How well do first-principles methods describe K3Nb3O6(BO3)2 (Pmc21)?

Volume: expt.: 13.17 Å³/atom (diffraction) | calculated: r2SCAN 13.26 Å³/atom